Simulation summary

Calculations on the Mn-Ni-Al compound Mn4NiAl5 [#123] (biaxially strained by -2% in the (100) plane) with r2SCAN yield a lattice parameter c of 17.11 angstrom, a density of 5.412 g/cm3, an average nearest-neighbor distance of 2.560 angstrom, a d_min(Al–first shell) of 2.459 angstrom, a maximum first-shell bond length around aluminum of 2.763 angstrom and a lattice strain perpendicular to the (100) planes of 0.968 %.
Calculations on Ti3C2As [#194] (biaxially strained by -2% in the (10-10) plane) with r2SCAN yield a lattice parameter c of 16.58 angstrom, a density of 5.628 g/cm3, an average nearest-neighbor distance of 2.192 angstrom, a d_min(Ti–first shell) of 2.095 angstrom, a maximum first-shell bond length around titanium of 2.244 angstrom and a lattice strain perpendicular to the (10-10) planes of 1.915 %.
Calculations on Pd3Ni3Ag2AuSn6 [#146] (biaxially strained by +2% in the (10-10) plane) with r2SCAN yield a lattice parameter c of 16.82 angstrom, a density of 9.730 g/cm3, an average nearest-neighbor distance of 2.673 angstrom, a d_min(Ag–first shell) of 2.769 angstrom, a maximum first-shell bond length around silver of 3.083 angstrom and a lattice strain perpendicular to the (10-10) planes of -2.007 %.
Calculations on the silver copper bismuth fluoride AgCu2BiF8 [#82] (-2.4% uniaxial strain parallel to [110]) with r2SCAN yield a lattice parameter c of 10.42 angstrom, a density of 6.196 g/cm3, an average nearest-neighbor distance of 1.976 angstrom, a d_min(Cu–first shell) of 1.904 angstrom, a maximum first-shell bond length around copper of 1.915 angstrom and an average lateral strain of 1.104 %.
Calculations on the niobium telluride NbTe4 [#124] (biaxially strained by +1.5% in the (100) plane) with r2SCAN yield a lattice parameter c of 7.043 angstrom, a density of 6.469 g/cm3, an average nearest-neighbor distance of 2.907 angstrom, a d_min(Te–first shell) of 2.902 angstrom, a maximum first-shell bond length around tellurium of 3.015 angstrom and a lattice strain perpendicular to the (100) planes of -0.500 %. Measurements on unstrained NbTe4 (tetragonal, P4/mcc) find a = 6.496, c = 6.823 Å (subcell of a 2a x 2b x 3c supercell).
Calculations on the Au-Cu-Al compound Au6CuAl2 [#12] (biaxially strained by +2.4% in the (001) plane) with r2SCAN (remark: doubtful) yield a lattice parameter c of 7.557 angstrom and a lattice strain perpendicular to the (001) planes of -2.901 %.
Calculations on the Y-Ni-In compound YNiIn [#189] (biaxially strained by +2% in the (10-10) plane) with r2SCAN yield a lattice parameter c of 3.842 angstrom, a density of 7.113 g/cm3, an average nearest-neighbor distance of 2.794 angstrom, a d_min(Y–first shell) of 2.919 angstrom, a maximum first-shell bond length around yttrium of 3.313 angstrom and a lattice strain perpendicular to the (10-10) planes of -2.020 %. When unstrained YNiIn (Fe2P type, P-62m) is measured, a = 7.486, c = 3.784 Å.
Calculations on Pb2CdBr6 [P-31m] (-1% uniaxial strain along [11-20]) with r2SCAN+rVV10 yield a lattice parameter c of 6.360 angstrom, a density of 5.574 g/cm3, an average nearest-neighbor distance of 2.855 angstrom, a d_min(Br–first shell) of 2.802 angstrom, a maximum first-shell bond length around bromine of 3.038 angstrom and an average lateral strain of 0.348 %.
Calculations on C2H3P [#36] (3 GPa) with HSE06+D3 (remark: doubtful: two programs disagree under rVV10) yield a lattice parameter c of 8.906 angstrom.
Calculations on TaMnGa [I4mm] with PBEsol (remark: doubtful) yield a lattice parameter c of 8.851 angstrom.
With PBEsol, we obtain for the Ru-Co-Ni-Al compound RuCo2NiAl4 [#123] (biaxially strained by +2.4% in the (100) plane) a lattice parameter c of 2.978 angstrom, a density of 6.520 g/cm3, an average nearest-neighbor distance of 2.516 angstrom, a d_min(Al–first shell) of 2.514 angstrom, a maximum first-shell bond length around aluminum of 2.523 angstrom and a lattice strain perpendicular to the (100) planes of -1.913 %.
With PBEsol, we obtain for CsRbBrI [#123] (-1% uniaxial strain parallel to [100]) a lattice parameter c of 7.203 angstrom, a density of 3.646 g/cm3, an average nearest-neighbor distance of 3.602 angstrom, a d_min(Cs–first shell) of 3.602 angstrom, a maximum first-shell bond length around cesium of 3.667 angstrom and an average lateral strain of 0.369 %.
Calculations on CsMg4SbAs2 [P4/mmm] (+1% biaxial strain in the (100) plane) with HSE06 yield a lattice parameter c of 11.27 angstrom, a density of 3.534 g/cm3, an average nearest-neighbor distance of 2.853 angstrom, a d_min(Mg–first shell) of 2.632 angstrom, a maximum first-shell bond length around magnesium of 3.235 angstrom and a lattice strain perpendicular to the (100) planes of -0.273 %.
With r2SCAN, we obtain for CaAuLi3 [I4mm] (remark: doubtful: two programs disagree under PBEsol) a lattice parameter c of 13.18 angstrom and a mean distance between the Li site and its first-shell neighbors of 2.914 angstrom.
Calculations on the W-Pd-Ga compound WPd6Ga [#123] (biaxially strained by +1% in the (100) plane) with r2SCAN yield a lattice parameter c of 7.920 angstrom, a density of 12.39 g/cm3, an average nearest-neighbor distance of 2.730 angstrom, a d_min(Pd–first shell) of 2.721 angstrom, a maximum first-shell bond length around palladium of 2.827 angstrom and a lattice strain perpendicular to the (100) planes of -1.134 %.
With PBEsol, we obtain for the holmium indium selenide HoInSe2 [#166] (remark: doubtful) a lattice parameter c of 22.14 angstrom.
With PBEsol, we obtain for AuScSe2 [P3m1] (remark: doubtful) a lattice parameter c of 6.630 angstrom and an avg. NN distance at the Au site (4 neighbors) of 2.603 angstrom.
With r2SCAN, we obtain for the calcium rhodium fluoride CaRhF6 [#148] (remark: doubtful) a lattice parameter c of 14.71 angstrom.
With r2SCAN+D3(BJ), we obtain for C14H14N4O4 [P-1] (remark: doubtful) a lattice parameter c of 8.868 angstrom.
With r2SCAN, we obtain for HgB2GeO6 [#148] (biaxially strained by -2.25% in the (11-20) plane) a lattice parameter c of 15.19 angstrom, a density of 6.615 g/cm3, an average nearest-neighbor distance of 1.515 angstrom, a d_min(O–first shell) of 1.368 angstrom, a maximum first-shell bond length around oxygen of 1.376 angstrom and a lattice strain perpendicular to the (11-20) planes of 1.720 %.
With HSE06, we obtain for KCaSbCl6 [#149] (remark: doubtful: two programs disagree under PBEsol) a lattice parameter c of 6.825 angstrom.
With r2SCAN+rVV10, we obtain for C3H12AlN [#160] (remark: doubtful) a lattice parameter c of 6.508 angstrom.
Calculations on Ag2FeCuAs2O8 [#81] with PBEsol (remark: doubtful) yield a lattice parameter c of 6.002 angstrom.
Calculations on the V-Mn-Fe compound V5MnFe4 [#123] with PBEsol (remark: doubtful) yield a lattice parameter c of 14.18 angstrom.
With r2SCAN, we obtain for Sn2GeSi [R-3m] (+1.2% biaxial strain in the (11-20) plane) a lattice parameter c of 42.89 angstrom, a density of 4.931 g/cm3, an average nearest-neighbor distance of 2.621 angstrom, a d_min(Sn–first shell) of 2.636 angstrom, a maximum first-shell bond length around tin of 2.750 angstrom and a lattice strain perpendicular to the (11-20) planes of -0.846 %.
With HSE06, we obtain for chalcopyrite CuGaS2 (-0.75% uniaxial strain parallel to [100]) a lattice parameter c of 10.55 angstrom, a density of 4.343 g/cm3, an average nearest-neighbor distance of 2.297 angstrom, a d_min(Cu–first shell) of 2.322 angstrom, a maximum first-shell bond length around copper of 2.322 angstrom and an average lateral strain of 0.296 %. Experiment gives unstrained CuGaS2 (chalcopyrite, I-42d) a = 5.35, c = 10.46 Å (298 K). Experiment gives unstrained CuGaS2 (gallite, I-42d) a density of 4.35 g/cm³ (calculated from X-ray cell).
With PBEsol, we obtain for the Mo-Cr-Ir compound MoCrIr6 [#123] (-3% uniaxial strain parallel to [100]) a lattice parameter c of 3.863 angstrom, a density of 19.74 g/cm3, an average nearest-neighbor distance of 2.612 angstrom, a d_min(Mo–first shell) of 2.619 angstrom, a maximum first-shell bond length around molybdenum of 2.704 angstrom and an average lateral strain of 0.662 %.
Calculations on Mo3S4 [R-3] (-2.25% uniaxial strain along [1-100]) with r2SCAN yield a lattice parameter c of 11.06 angstrom, a density of 5.155 g/cm3, an average nearest-neighbor distance of 2.416 angstrom, a d_min(S–first shell) of 2.409 angstrom, a maximum first-shell bond length around sulfur of 2.459 angstrom and an average lateral strain of 0.754 %. In experiments on unstrained Mo3S4 (R-3), a = 9.2, c = 10.88 Å (diffraction). In experiments on unstrained Mo3S4 (R-3), the density is 5.2 g/cm³ (X-ray density from lattice parameters).
Calculations on Sn2Pt2S3Se5 [#6] with r2SCAN+rVV10 (remark: doubtful: two programs disagree under rev-vdW-DF2) yield a lattice parameter c of 11.48 angstrom.
With r2SCAN, we obtain for the magnesium bismuth fluoride MgBiF6 [#166] (8 GPa) (remark: doubtful) a lattice parameter c of 7.593 angstrom.
With PBEsol, we obtain for YFe2Ge2 [I4/mmm] (+0.75% biaxial strain in the (001) plane) (remark: doubtful) a lattice parameter c of 9.815 angstrom. In experiments on unstrained YFe2Ge2 (I4/mmm), a = 3.966, c = 10.43 Å (polycrystal, powder X-ray diffraction).
Calculations on PuB2C [R-3m] (+1.5% biaxial strain in the (10-10) plane) with PBEsol yield a lattice parameter c of 10.77 angstrom, a density of 10.34 g/cm3, an average nearest-neighbor distance of 1.741 angstrom, a d_min(B–first shell) of 1.486 angstrom, a maximum first-shell bond length around boron of 1.499 angstrom and a lattice strain perpendicular to the (10-10) planes of -0.573 %. When unstrained PuB2C (ThB2C-type rhombohedral, R-3m) is measured, a = 6.509, c = 10.818 Å (single crystal, 295 K, hexagonal setting, single-crystal X-ray diffraction).